DFT results

HfTiN2 [Pmmn], -1.5% biaxial strain in the (001) plane
functional: PBEsol
density of states within about 0.2 eV of the Fermi level: 0.343 states/eV per atom
energy relative to the unstrained cell: 9.003 meV/atom
mean in-plane stress, positive in tension: -9.191 GPa

HfPtS2Se2 [P2/m]
functional: LDA
volume: 21 Å³ per atom

Mn2GaAl [Pmmm]
functional: PBE
lattice constant a: 2.728 Å
lattice constant b: 3.587 Å
lattice constant c: 5.439 Å
density: 6.445 g/cm³
mean distance to the nearest neighbour: 2.631 Å

Mn6Co16Ge7 [Fm-3m]
functional: PBE
net moment: 1.2 μB per atom

Hg6SSe4Te [P3m1]
functional: PBE
remark: without LO-TO splitting
top optical phonon: 229 cm⁻¹

CsCl-type CsI [Pm-3m], -3.6% biaxial strain in the (110) plane, other dimensions held
functional: HSE06@PBE
computed smallest direct gap: 4.832 eV
measured: unstrained CsI (CsCl type, Pm-3m): band gap = 6.1 eV (mostly low-temperature values)

Fe2CoPd2Ni3 [C2/m], +0.8% biaxial strain in the (010) plane
functional: EAM (force field)
energy relative to the unstrained cell: 1.215 meV/atom
mean in-plane stress, positive in tension: 1.953 GPa

PbTiO4 [Cmmm]
functional: LDA
density: 7.428 g/cm³
mean distance to the nearest neighbour: 1.980 Å
lattice constant a: 6.739 Å
lattice constant b: 6.762 Å
lattice constant c: 3.130 Å
mean distance from the Ti site to its 6 nearest neighbours: 1.962 Å

MgZnO2 [Pmc21], +1.6% uniaxial strain along [100], other dimensions held
functional: PBEsol
mean distance to the nearest neighbour: 1.979 Å
shortest distance from O to its first shell of neighbours: 1.975 Å
longest distance from O to its first shell of neighbours: 1.997 Å

CrMnO4 [Cmmm], at 5 GPa
functional: PET-OMat-S (machine-learned potential)
volume: 10 Å³ per atom
measured: CrMnO4 (Cmcm) at ambient pressure: volume = 12.84 Å³/atom (298 K, diffraction)

Sn3GeO4 [P21], -3% biaxial strain in the (010) plane
functional: LDA
hole mass (harmonic mean over directions): 1.562 m_e
energy relative to the unstrained cell: 10.23 meV/atom
mean in-plane stress, positive in tension: -3.460 GPa

CdZnTe2 [P3m1]
functional: Stillinger-Weber (force field)
lowest optical phonon at the zone centre (negative if imaginary): 54.03 cm⁻¹

Hf2CrN3 [C2/m], C2/m order
functional: LDA
density of states within about 0.4 eV of the Fermi level: 0.373 states/eV per atom
spin polarisation near the Fermi level: -32.08 %
largest spin moment on one atom: 1.299 μB

CuZnO2 [P3m1]
functional: PBEsol
density of states within about 0.2 eV of the Fermi level: 0.627 states/eV per atom
mean Fermi velocity: 2.249 10⁵ m/s

Be2Zn3S4Se [R3m], +2.4% uniaxial strain along [11-20]
functional: PBE0
computed smallest direct gap: 4.613 eV

SnGeO4 [Cmmm], +2.25% shear strain between [010] and [001]
functional: PBE0@PBE
computed band gap: 3.1 eV

Pt3Cu [Pmmm]
functional: SCAN
density of states within about 0.2 eV of the Fermi level: 1.268 states/eV per atom
mean Fermi velocity: 2.915 10⁵ m/s

Ag2TaNbO6 [R3], -1% biaxial strain in the (0001) plane
functional: MACE-MPA-0 (machine-learned potential)
energy relative to the unstrained cell: 1.876 meV/atom
mean in-plane stress, positive in tension: -2.428 GPa

CdMnO2 [P3m1], on the lattice of CdZnO2
functional: PBEsol
mean distance to the nearest neighbour: 2.048 Å
mean distance from the Mn site to its 4 nearest neighbours: 2.014 Å

InSb
functional: B3LYP
computed smallest direct gap: 0.273 eV
measured: band gap = 0.17 eV (zincblende, 300 K)

HgFeAl4Se8 [F-43m], +1.5% biaxial strain in the (001) plane
functional: PET-OMat-S+D3(BJ) (machine-learned potential)
energy relative to the unstrained cell: 2.013 meV/atom
mean in-plane stress, positive in tension: 0.967 GPa

W2Se3Te [Imm2]
functional: optB88-vdW
remark: doubtful
hole mass (harmonic mean over directions): 0.937 m_e

Mn2SSe [C222], +3.38% shear strain between [001] and [100]
functional: PBE
energy relative to the unstrained cell: 1.522 meV/atom
shear stress: 0.665 GPa

AgCu5Sn2 [Pm], -0.5% biaxial strain in the (001) plane
functional: SevenNet-0 (machine-learned potential)
energy relative to the unstrained cell: 0.233 meV/atom
mean in-plane stress, positive in tension: -0.480 GPa

Mg2AlTaO6 [Fm-3m]
functional: PBE0@PBE
computed band gap: 3.9 eV

CsTlF3 [Fm-3m]
functional: PBE
lattice constant a: 9.735 Å
density: 5.677 g/cm³
mean distance to the nearest neighbour: 2.499 Å
shortest distance from F to its first shell of neighbours: 2.204 Å
longest distance from F to its first shell of neighbours: 2.204 Å
measured: a = 9.545 Å (synchrotron powder XRD)

Ce2Ru3Pt3B4 [P6/mmm], +0.75% uniaxial strain along [0001]
functional: PBEsol
remark: doubtful
density of states within about 0.4 eV of the Fermi level: 0.998 states/eV per atom
spin polarisation near the Fermi level: 17.21 %
largest spin moment on one atom: 0.280 μB

GaAlN2 [P3m1], -1% uniaxial strain along [1-100]
functional: PBEsol
lattice constant a: 3.125 Å
lattice constant c: 5.104 Å
density: 4.766 g/cm³
mean distance to the nearest neighbour: 1.905 Å
shortest distance from Ga to its first shell of neighbours: 1.927 Å
longest distance from Ga to its first shell of neighbours: 1.959 Å

FePt2Ni [P4/mmm]
functional: PBEsol
net moment: 1.2 μB per atom

LaVSe4 [P2/m]
functional: LDA
net moment: 0.3 μB per atom

Hf3N4 [I-43d]
functional: PBE
volume: 15 Å³ per atom

TaNb2V3N6 [Pm], -2% uniaxial strain along [010]
functional: PBE
density of states within about 0.4 eV of the Fermi level: 0.165 states/eV per atom